With PBEsol, we obtain for the (001) AgAl₃ surface (C2/m, #12) (d_slab = 9.6 Å) a surface energy σ of 1.04 J m⁻².
With PBE, we obtain for the (112̄0) B₄N₂AsP surface (R3m, #160) (d_slab = 5.9 Å) a nearest-neighbor distance averaged over all atoms of 1.595 Å, an extent of the slab's atomic coordinates along the surface normal of 5.949 Å and a smallest interatomic separation of 1.442 Å.
Calculations on a 2D sheet of ordered MoS₁.₅Se₀.₅ (Pm, #6) (2 monolayers) with LDA (remark: doubtful) yield an E_vac − E_CBM of 3.90 eV.
With LDA, we obtain for C substituting for B in Sc3BIn (R-3m) (1 in 7) (remark: doubtful) a N(E) within ~0.4 eV of EF of 0.781 states/eV per atom.
With MACE-MPA-0 (machine-learned potential), we obtain for ordered Si₀.₆₂₅Ge₀.₃₇₅ (P4̄3m, #215) a transverse sound velocity vt of the polycrystalline aggregate of 3.566 km/s and a Debye temperature (elastic) of 425.2 K.
With r2SCAN, we obtain for Al_{In} (next to 10 Au and 2 Ni) in Ni₅Au₇AgIn₃ (Amm2, #38) (1-in-6 replacement) a N(E) within ~0.4 eV of EF of 0.564 states/eV per atom.
Calculations on neutral V_{Li} (site 1 of 2) in Sm-type Li (supercell size: 48 atoms, reference: pure elements) with rSCAN (remark: doubtful: it includes the strain energy of another functional's geometry) yield an E_f of 0.58 eV.
Experimentally, GaN (P63mc) has an ionisation energy of 7.5 eV (p-type; sum of electron affinity and band gap). With HSE06@PBE, we obtain for the (110) cubic GaN surface (d_slab = 6.4 Å) a VBM depth below vacuum of 6.67 eV.
Calculations on the (001) rock salt TiN surface (d_slab = 10.6 Å) with CHGNet 0.3.0 (machine-learned potential) yield a surface energy σ of 0.79 J m⁻².
With PBE, we obtain for neutral V_{Al} (next to 6 Al, 2 Cu, 3 Mo and 1 Ta) in TaMo₂Cu₂Al₆ (Cm, #8) (33 atoms/cell) a N(E) within ~0.4 eV of EF of 0.510 states/eV per atom.
With PBE, we obtain for the (101̄1) BaMg₂Sb₂ surface (P3̄m1, #164) (d_slab = 14.9 Å) a VBM depth below vacuum of 4.59 eV.
With PET-MAD-S 1.6 (machine-learned potential), we obtain for the (100) surface of Ga3As2Sb (I-4m2) (6.2 Å film) a surface energy σ of 0.66 J m⁻².
Experiment gives bulk HfSiS (PbFCl-type tetragonal, P4/nmm) a band gap of 0 eV (metallic, no gap). Calculations on the (100) HfSiS surface (P4/nmm, #129) (d_slab = 8.8 Å) with PBEsol yield a computed electronic band gap of 0.00 eV.
Calculations on Cu₃NbSe₂S₂ (Cmm2, #35) with PET-MAD-S 1.6 (machine-learned potential) yield a Cu₃NbS₄–Cu₃NbSe₄ mixing energy (P4̄3m endmembers as reference) of -4.470 meV/atom.
In experiments on In0.5Ga0.5As (alloy), the band gap is 0.8 eV (polycrystal, 100 K, direct, n = 5e16 to 2.5e18 cm-3, photoconductivity). With PBE, we obtain for the (112̄0) ordered In₀.₅Ga₀.₅As surface (R3m, #160) (d_slab = 8.4 Å) a computed electronic band gap of 0.92 eV.
Calculations on In_{Zn} (site 2 of 2) in Zn₂HfSnO₆ (R3, #146) (1-in-8 replacement) with r2SCAN yield a computed largest Eg near the Fermi energy of 3.032 eV and a computed gap between the highest occupied and lowest unoccupied levels of 0.000 eV.
With r2SCAN, we obtain for the (110) HfZr₂N₃ surface (I4/mmm, #139) (d_slab = 4.5 Å) (remark: doubtful: it includes the strain energy of another functional's geometry) a surface energy σ of 1.58 J m⁻².
Calculations on the (001) surface of rock-salt ZrC (Fm-3m) (18.8 Å film) with PBE yield a N(E) within ~0.2 eV of EF of 0.138 states/eV per atom.
Calculations on neutral W_{Pb} in PbWO₄ (C2/c, #15) (supercell size: 24 atoms, reference: pure elements) with PBE (remark: doubtful: it includes the strain energy of another functional's geometry) yield an E_f of 4.00 eV.
As measured, BiSb3Te6 (alloy, R-3m) has a band gap of 0.17 eV (FTIR absorption edge). With HSE06+D3(BJ), we obtain for BiSb₃Te₆ (P1, #1) a computed largest Eg near the Fermi energy of 0.265 eV and a computed gap between the highest occupied and lowest unoccupied levels of 0.265 eV.
Calculations on the (112̄0) ordered CdS₀.₅Te₀.₅ surface (P3m1, #156) (d_slab = 4.3 Å) with PBEsol yield a VBM depth below vacuum of 5.79 eV.
Calculations on Nb_{W} (site 2 of 2) in W₃HfS₈ (P6̄m2, #187) (1-in-9 replacement) with vdW-DF2 yield a N(E) within ~0.4 eV of EF of 0.204 states/eV per atom.
Calculations on the (110) Fe₂PtCo surface (Pmmm, #47) (d_slab = 6.3 Å) with rSCAN yield a N(E) within ~0.2 eV of EF of 0.649 states/eV per atom, a spin polarisation in the vicinity of the Fermi level of -48.81 % and a max. atomic spin moment ms of 3.172 μB.
Calculations on In₄Ga₁₂Te₄SbSe₁₁ (P3m1, #156) with PBE+D3(BJ) (remark: doubtful: the moment doesn't fit the electron count, so bands are partly filled on this k-mesh) yield a max. atomic spin moment ms of 0.038 μB.
Calculations on CuNiSeS (P3m1, #156) with r2SCAN yield a N(E) within ~0.4 eV of EF of 0.517 states/eV per atom and a CuNiS₂–CuNiSe₂ mixing energy (P3m1 endmembers as reference) of 8.675 meV/atom.
With LDA, we obtain for neutral V_{Ir} in TiIrO₄ (Cmmm, #65) (24 atoms/cell) a mean outward displacement of first-shell atoms from the defect site of 0.171 Å and a largest host-atom relaxation distance of 0.254 Å.
In the lab, WO3 (P21/c) shows a band gap of 2.76 eV. Calculations on WO₃ (Pm3̄m, #221) with PBEsol yield a computed largest Eg near the Fermi energy of 0.500 eV and a computed gap between the highest occupied and lowest unoccupied levels of 0.500 eV.
With PET-OMAD-S (machine-learned potential), we obtain for K_{Cs} in ordered Cs₀.₂₅Rb₀.₇₅ (Fm3̄m, #225) (1-in-8 replacement) a substitutional energy of 0.04 eV.
Calculations on Mg₂PBr (P6̄m2, #187) with PBEsol (remark: doubtful) yield a total (electronic + ionic) dielectric constant of 12.1.
Calculations on K₂Li₈TaNbO₁₀ (P1, #1) with MACE-MPA-0 (machine-learned potential) yield an atomic volume of 11.5 Å³/atom.
With LDA, we obtain for a neutral O interstitial in Zr2GeSiO8 (I-4) (24-atom cell) a largest host-atom relaxation distance of 0.531 Å.
Calculations on the (112̄0) Mg₂BeCd₂Te₅ surface (R3m, #160) (d_slab = 4.5 Å) with r2SCAN+rVV10 yield a VBM depth below vacuum of 6.02 eV.